DFT results

According to PET-OMAD-S+D3(BJ) (machine-learned potential), silver aluminum disulfide (AgAlS<sub>2</sub>) (space group P3m1, no. 156) (-0.8% (11-20) biaxial strain) has a strain energy of 1.366 meV/atom and an average in-plane normal stress (+ tensile, − compressive) of -1.526 GPa.

Experiment gives BaAl2O4 (P6322) a volume of 14.82 Å³/atom (diffraction). According to r²SCAN+D3(BJ)-ATM, barium monoaluminate (BaAl<sub>2</sub>O<sub>4</sub>) (space group I4<sub>1</sub>/a, no. 88) has a cell volume per atom of 13 Å³/atom.

According to r²SCAN, SrRhZn (space group Imma) has a ρ(300 K) of 39 μΩ cm.

According to r²SCAN, Ta2Nb2AsP3 (space group Cm) has a computed band gap of 0.0 eV.